Computed values

Mg4IrPtAl2 in P-6m2, #187 by LDA -> density of states within about 0.2 eV of the Fermi level 0.434 states/eV per atom
Y2Fe2Ga in Immm, #71, on the lattice of Y2Ru2Ga by GGA-PBEsol -> lowest optical phonon at the zone centre (negative if imaginary) 103.3 cm⁻¹
Rb2KTlCl4 in P2/m, #10 by GGA-PBEsol -> shear modulus (Hill average) 8.64 GPa, Young's modulus (Hill average) 22.46 GPa, Poisson's ratio (Hill average) 0.301, longitudinal speed of sound in a polycrystal 2.943 km/s, transverse speed of sound in a polycrystal 1.571 km/s
Al3NPAs in Imm2, #44, at 10 GPa by BLYP -> volume 16.7 Å³/atom
InN in F-43m, -1.6% biaxial strain in the (001) plane by vdW-DF2 -> volume 16.9 Å³/atom; vs observed: unstrained InN (P63mc): volume = 15.39 Å³/atom (diffraction)
Al2B2PAs3 in Cm, #8 by PBEsol+D3 -> hole mass (harmonic mean over directions) 0.286 m_e
Mn3N in P6_322, #182 by r²SCAN (remark: not the ground state) -> density of states within about 0.2 eV of the Fermi level 0.372 states/eV per atom, spin polarisation near the Fermi level 12.86 %, largest spin moment on one atom 2.992 μB
HfPt2Ni in P4/mmm, #123 by LDA -> density of states within about 0.2 eV of the Fermi level 0.212 states/eV per atom, mean Fermi velocity 3.020 10⁵ m/s
ordered Cs0.5Rb0.5TlHgS2 in P2, #3 by N12 -> volume 39.3 Å³/atom
L10 NiFe, +1.5% biaxial strain in the (110) plane by SevenNet-l3i5 (machine-learned potential) -> energy relative to the unstrained cell 2.227 meV/atom, mean in-plane stress, positive in tension 2.027 GPa
In2SnCl2Br2 in C2/m, #12 by M08-HX -> calculated smallest direct gap 4.147 eV
MgScCuSn in F-43m, #216 by r²SCAN -> lowest optical phonon at the zone centre (negative if imaginary) 78.83 cm⁻¹, electron-phonon coupling constant λ 0.421, electrons' mean free path at 300 K 6.901 nm
LuAlTa2O8 in Imm2, #44 by r²SCAN -> density 8.301 g/cm³, mean distance to the nearest neighbour 1.965 Å, lattice constant a 6.629 Å, lattice constant b 6.716 Å, lattice constant c 6.218 Å, mean distance from the Lu site to its 6 nearest neighbours 2.161 Å
ordered Ta0.5Nb1.5Au in Amm2, #38, on the lattice of TaMo3Au2 by GGA-PBEsol -> density of states within about 0.2 eV of the Fermi level 0.548 states/eV per atom
K3Sc2AlSb3H3 in R3 by PET-MAD-S 1.6+D3(BJ) (machine-learned potential) -> shear modulus (Hill average) 11.91 GPa, Young's modulus (Hill average) 30.05 GPa, elastic constant C11 59.55 GPa, elastic constant C12 29.35 GPa, elastic constant C13 15.23 GPa, elastic constant C33 14.02 GPa
h-boron nitride, +1% uniaxial strain along [11-20], other dimensions held by rev-vdW-DF2 -> calculated band gap 4.09 eV; vs observed: unstrained BN (hexagonal (α-BN), P63/mmc): band gap = 6.0 eV (approximate)
SrSbAsO6 in P312, #149 by OFR2 -> formation energy -1.88 eV/atom
LiScPtSn in F-43m, #216, +1% biaxial strain in the (001) plane by r²SCAN -> volume 17.2 Å³/atom
Cu2ZnSnS4 (CZTS) in I-42m, #121 by r²SCAN+D3(BJ)-ATM -> calculated smallest direct gap 0.370 eV
S (sulfur) in Cmcm, #63, at 8 GPa by SCAN+rVV10 -> volume 18.9 Å³/atom; vs observed: S (Fddd) at ambient pressure: volume = 25.76 Å³/atom (298 K, diffraction)
ordered In0.25Al0.25Ga0.5P in Pmm2, #25 by GGA-PBEsol -> highest zone-centre vibration of the computed cell 441.2 cm⁻¹, energy of mixing from InGa3P4 and InAl3P4 in the Pmm2 structure 3.526 meV/atom
In3Al2P4Sb in R3m, +4.5% biaxial strain in the (0001) plane by r²SCAN (remark: without LO-TO splitting) -> highest zone-center phonon frequency 429 cm-1
InBiTa2O8 in P-1, #2, +1.6% biaxial strain in the (001) plane by HSE -> volume 13.0 Å³/atom
NbRuPdCu in Pmmm, #47 by MACE-MPA-0 (machine-learned potential) -> volume 14.5 Å³/atom
InGa3Al3Sb7 in R3m, #160 by GGA-PBEsol -> volume 29.7 Å³/atom
InAl5PAs5 in Pmm2, at 4 GPa by r²SCAN -> longest distance from P to its first shell of neighbours 2.504 Å, change in volume -4.683 %
Rh2CuGe in Fm-3m by r²SCAN+rVV10 -> volume 12.9 Å³/atom
Cs2CaCd2S4 in C2/m by r²SCAN -> volume 29.3 Å³/atom
Al2Se2Te in I4_1md, #109 by r²SCAN -> calculated smallest direct gap 3.051 eV
NbSnO4 in P2_13, #198 by r²SCAN -> density of states within about 0.4 eV of the Fermi level 0.199 states/eV per atom
Ga2Se5 in I4/m, #87 by r²SCAN -> formation energy -0.46 eV/atom
BaSrAl4O8 in P-31m by GGA-PBEsol -> bulk modulus 103 GPa